Simulation summary

| crystal | space group | case | experimental value | functional | remark | result |
|---|---|---|---|---|---|---|
| In4P2AsSb | Amm2, No. 38 | - | - | PET-OMat-S (machine-learned potential) | - | compression modulus 48 GPa |
| Ta4CrC5 | R-3m, No. 166 | -1.5% biaxial strain in the (10-10) plane | - | PBEsol | doubtful | magnetization M 0.16 μ_B/atom |
| TaMoSe2Te2 | P3m1, No. 156 | - | - | WC | - | electronic DOS in a window of about ±0.2 eV centered on the Fermi energy 0.515 states/eV per atom |
| rhombohedral BaTiO3 | - | -0.5% uniaxial strain along [0001] | unstrained BaTiO3 (R3m): volume = 12.83 Å³/atom (diffraction) | rigid-ion Morse (force field) | doubtful | V/N 12.8 Å³ per atom |
| CoAu4 | P-1, No. 2 | - | - | PBE | - | magnetization M 0.00 μ_B/atom |
| Ta2N | P63/mmc, No. 194 | - | Ta2N (hexagonal): formation enthalpy = -64.7 kcal/mol, or -0.935 eV/atom (298 K) | rVV10 | doubtful: it includes the strain energy of another functional's geometry | ΔHf -0.69 eV atom⁻¹ |
| ScGaAl2N4 | P-42m, No. 111 | at 5 GPa | - | PBEsol | - | lowest optical phonon frequency at Γ (imaginary shown as negative) 206.6 1/cm; mean clamped-ion dielectric constant 5.658 |
| wurtzite AlN | P63mc | +1% uniaxial strain along [0001], other dimensions held | - | r²SCAN | - | effective mass of electrons 0.31 m_0 |
| beta-Si3N4 | P63/m | at 20 GPa | Si3N4 (P63/m) at ambient pressure: volume = 10.39 Å³/atom (200 K, diffraction) | PBEsol | - | V/N 9.7 Å³ per atom |
| Cu3SbSe4 | I-42m | +3% shear strain between [110] and [001] | - | r²SCAN | - | average nearest-neighbor distance 2.422 Å; minimum distance from Se to its nearest neighbors 2.395 Å; longest Se bond length in the first coordination shell 2.628 Å |
| W4Mo | Fmmm, No. 69 | -1% biaxial strain in the (100) plane | - | PET-MAD-S 1.6 (machine-learned potential) | - | V/N 15.7 Å³ per atom |
| La2CdO4 | I4/mmm, No. 139 | at 4 GPa | - | PBEsol | doubtful: the gap is so narrow that the bands may be crossed or inverted | calculated energy band gap 0.10 eV |
| MgZn2O3 | P3m1, No. 156 | +1.5% biaxial strain in the (0001) plane | - | LDA | - | strain-induced change in total energy 3.088 meV/atom; half-trace of the in-plane stress tensor (compression negative) 2.790 GPa |
| TiW | Cmmm | - | - | WC | - | electronic DOS in a window of about ±0.2 eV centered on the Fermi energy 1.403 states/eV per atom; mean Fermi speed 3.991 10⁵ m/s |
| Cs2AuAsI6 | P4/mmm, No. 123 | P4/mmm order with 33% unlike pairs | - | PBE | - | electronic DOS in a window of about ±0.4 eV centered on the Fermi energy 0.208 states/eV per atom |
| HgBr2 | P42/nmc | - | HgBr2 (orthorhombic, Cmc21): density = 6.08 g/cm³ | rev-vdW-DF2 | - | theoretical density 5.987 g/cm^3; average nearest-neighbor distance 2.668 Å; cell length a 4.184 Å; unit-cell parameter c 11.42 Å; mean Br-site bond distance (CN = 2) 2.668 Å |
| akimotoite (MgSiO3) | R-3 | - | volume = 8.75 Å³/atom (diffraction) | rigid-ion Morse (force field) | - | V/N 9.3 Å³ per atom |
| Cd4SSeTe2 | Pm, No. 6 | - | - | r2SCAN+D3(BJ) | - | V/N 30.5 Å³ per atom |
| MoSSe | - | sheet | - | GFN1-xTB (tight binding) | - | calculated smallest direct gap 1.376 eV |
| LiBiO3 | R-3, No. 148 | on the lattice of LiNbO3 | unstrained LiBiO3 (Pccn): optical gap = 1.63 eV (diffuse reflectance) | PBEsol | - | calculated smallest direct gap 1.663 eV |
| SrAl2HfO6 | R32 | - | - | PBE | - | V/N 10.5 Å³ per atom |
| Na2Cu2TeO6 | C2/m, No. 12 | +1% uniaxial strain along [001] | - | PBEsol | - | magnetization M 0.00 μ_B/atom |
| InAl5N3P3 | P3m1, No. 156 | - | - | PBE | - | V/N 16.0 Å³ per atom |
| TaW2Mo2C5 | P3m1, No. 156 | at 4.5 GPa | - | PBEsol | - | electronic DOS in a window of about ±0.2 eV centered on the Fermi energy 0.286 states/eV per atom |